compound & symmetry & system & method & remark & result & experiment \\
\hline
trigonal Al$_{2}$B$_{6}$N$_{5}$P$_{3}$ & P3m1, trigonal & uniaxial strain ε = +2% along [1-100] & HSE06 & - & calculated smallest direct gap 1.657 eV; median energy of the optical transitions 8.346 eV & - \\
2H-WTe$_{2}$ & - & uniaxial strain ε = -1.5% along [11-20] & HSE06 & - & calculated smallest direct gap 1.497 eV; median energy of the optical transitions 4.174 eV & - \\
Sn3HfS3Se5 & P3m1 & - & HSEsol & - & calculated smallest direct gap 1.699 eV & - \\
rhombohedral Sb$_{2}$Te$_{3}$ & - & shear strain of +3.38% between the [1-100] and [0001] directions & HSE06+D3 & - & calculated smallest direct gap 0.366 eV; energy relative to the unstrained cell 2.164 meV/atom; shear stress 0.578 GPa & - \\
RbUO3Cl & P21/m & - & SOGGA11-X & - & calculated smallest direct gap 6.248 eV & - \\
Ba3MoO6 & C2/m & +2.25% shear strain between [100] and [010] & SCAN0 & - & calculated smallest direct gap 4.777 eV & - \\
cubic Rb$_{2}$AgYF$_{6}$ & Fm-3m, cubic & - & HSE06 & - & calculated smallest direct gap 5.075 eV; median energy of the optical transitions 16.13 eV & - \\
monoclinic C$_{5}$H$_{5}$Cl$_{3}$Ti & P2$_{1}$/m, monoclinic & at p = 1.5 GPa & r²SCANh & - & calculated smallest direct gap 3.615 eV & - \\
Sr2Ba2Mg2P2BiSb & Cm & - & PBEsol & - & calculated smallest direct gap 0.462 eV & - \\
Sr4Zr3O10 & I4/mmm & +2% uniaxial strain along [110] & r2SCAN & - & calculated smallest direct gap 3.954 eV & - \\
moganite (SiO$_{2}$) & C2/c, monoclinic & +3% strain along [100], no Poisson relaxation & DD-r²SCANH & - & calculated smallest direct gap 10.46 eV & unstrained SiO2 (P42/mnm): optical gap = 8.75 eV (single crystal, 290 K, optical absorption threshold) \\
trigonal ZnAg$_{2}$C$_{2}$O$_{6}$ & P-3, trigonal & - & DD-r²SCANH & - & calculated smallest direct gap 5.497 eV & - \\
ilmenite-type ZnGeO$_{3}$ & - & - & HSE06 & - & calculated smallest direct gap 4.607 eV; hole mass (harmonic mean over directions) 1.990 m_e & - \\
Cs2BaSrTe2F2 & P4mm & at 1.5 GPa & PBEsol & - & calculated smallest direct gap 1.151 eV & - \\
4H-SnS$_{2}$ & - & +2% strain along [11-20], no Poisson relaxation & HSE06+D3 & - & calculated smallest direct gap 2.525 eV; median energy of the optical transitions 6.675 eV; energy relative to the unstrained cell 3.529 meV/atom; uniaxial stress, positive in tension 2.438 GPa & unstrained SnS2 (CdI2 type, P-3m1): smallest direct gap = 2.88 eV (single crystal, forbidden direct transitions, optical absorption) \\
tetragonal LiGaCl$_{4}$ & I-4, tetragonal & at p = 0.5 GPa & HSE06 & - & calculated smallest direct gap 6.376 eV & - \\
4H-Si & - & - & PBEsol & - & calculated smallest direct gap 1.207 eV & Si (Fd-3m): smallest direct gap = 3.48 eV \\
rhombohedral KSbF$_{6}$ & R-3, rhombohedral & - & HSE06 & - & calculated smallest direct gap 7.632 eV; hole mass (harmonic mean over directions) 5.257 m_e; shear modulus (Hill average) 4.76 GPa; Young's modulus (Hill average) 12.59 GPa; elastic constant C11 20.30 GPa; elastic constant C12 11.32 GPa & - \\
monoclinic BeP$_{2}$ & P2$_{1}$/c, monoclinic & +0.5% (010) biaxial strain & HSE06 & - & calculated smallest direct gap 1.849 eV; energy relative to the unstrained cell 0.490 meV/atom; mean in-plane stress, positive in tension 1.050 GPa & - \\
C40 MoSi$_{2}$ & - & uniaxial strain ε = -0.5% along [11-20] & AM05 & doubtful: the gap is so narrow that the bands may be crossed or inverted & calculated smallest direct gap 0.553 eV & - \\
AuAl3In2Se8 & P-4 & on the lattice of AgAl3In2Se8 & GW (G₀W₀@HSE06) & - & calculated smallest direct gap 1.961 eV; median energy of the optical transitions 6.431 eV & - \\
C16H16N2S4 & P-1 & at 4 GPa & optB88-vdW & - & calculated smallest direct gap 1.647 eV & - \\
trigonal In$_{5}$Ga$_{3}$Se$_{7}$S & P3m1, trigonal & - & HSE06+D3 & - & calculated smallest direct gap 1.317 eV & - \\
MgCu2SnS4 & P-42m & - & r2SCAN & - & calculated smallest direct gap 0.470 eV & MgCu2SnS4 (I-42m): band gap = 1.6 eV \\
C28H16S2 & P21/c & at 3 GPa & optB88-vdW & - & calculated smallest direct gap 1.911 eV & - \\
BaSrRhH5 & Imm2 & -2.4% uniaxial strain along [100] & LDA & - & calculated smallest direct gap 0.671 eV & - \\
monoclinic C$_{4}$SeS$_{5}$ & Pc, monoclinic & at p = 2 GPa & SOGGA11-X & - & calculated smallest direct gap 3.175 eV & - \\
orthorhombic NiPdSn$_{2}$O$_{8}$ & Imm2, orthorhombic & - & HSE06 & doubtful & calculated smallest direct gap 1.186 eV & - \\
rhombohedral Cd$_{5}$Zn$_{2}$Se$_{7}$ & R3m, rhombohedral & +1% (0001) biaxial strain & AM05 & - & calculated smallest direct gap 0.698 eV & - \\
rhombohedral Pb$_{2}$Y$_{2}$ZnW$_{2}$O$_{12}$ & R-3, rhombohedral & +0.5% (0001) biaxial strain & PBE0 & - & calculated smallest direct gap 4.486 eV & - \\
monoclinic Sr$_{3}$N$_{2}$ & C2/m, monoclinic & uniaxial strain ε = -3% along [100] & HSE06 & - & calculated smallest direct gap 1.740 eV & - \\
orthorhombic C$_{2}$Cl$_{4}$N$_{3}$P & Cmcm, orthorhombic & uniaxial strain ε = -2% along [001] & DD-r²SCANH & - & calculated smallest direct gap 6.896 eV & - \\